Computed values

[vdW-DF-cx] Pt3Se4Te2 [No. 156], atomically thin sheet, 1 layer thick: energy of cleavage = 0.60 J/m^2
[r2SCAN] NiTiSi2 [No. 47], titanium-site hafnium, 1-in-8 replacement (remark: doubtful: it includes the strain energy of another functional's geometry): substitutional energy = 0.43 eV
[r2SCAN] sylvite (KCl), (001) facet, 15.6 Å thick film: electron affinity = 0.72 eV; vs experiment: KCl (Fm-3m): electron affinity = 0.6 eV (published photoelectric threshold minus luminescence-excitation gap)
[PBE] HgCdMgTe3 [No. 156], tellurium-site antimony (next to 4 Mg), 1-in-24 replacement (remark: doubtful: the moment doesn't fit the electron count, so bands are partly filled on this k-mesh): M_tot per cell = 0.543 μB, maximum spin magnetic moment on a single atom = 0.111 μB
[HSE06] ordered Mg0.5Zn0.5O [No. 166], oxygen-site nitrogen (next to 3 Mg and 3 Zn), 1-in-16 replacement (remark: doubtful): M_tot per cell = 1 μB
[PBE] SnZrBa2O6 [No. 225], zirconium-site indium, 1-in-4 replacement: a-axis length = 8.440 angstrom, average distance from the dopant site to its 6 nearest neighbors = 2.166 angstrom, atomic volume change ΔΩ/Ω_0 = 0.807 %
[PBE] Si3Ge2Sn [No. 44], neutral germanium vacancy (next to 2 Ge and 2 Sn), 30-site supercell: mean radial displacement of the defect's first coordination shell (positive outward) = -0.355 angstrom, maximum host-atom displacement = 0.502 angstrom
[PBEsol] ZnMgSc4O8 [No. 216]: electron effective mass = 0.56 m₀
[r2SCAN] AgInTe2 [I-42d], (110) surface, 6.8 Å film: surface energy σ = 0.28 J/m^2
[MACE-MPA-0 (machine-learned potential)] CuSeO4 [Cmcm]: ΔE_f = -0.70 eV atom⁻¹; vs experiment: CuSeO4 (phase not stated): formation enthalpy = -114.36 kcal/mol, or -0.82652 eV/atom (298 K)
[PBE0@PBE] BiSbSeTe2, neutral Te vacancy (next to 1 Bi and 2 Sb) in a sheet, 20-atom cell: calculated largest spacing between adjacent energy levels near the Fermi level = 1.168 eV, calculated E_LUMO − E_HOMO = 1.168 eV
[PET-OMat-S (machine-learned potential)] Ga5InPAs5 [No. 156], arsenic-site sulfur (site 4 of 5), 1-in-15 replacement: substitutional energy = -0.12 eV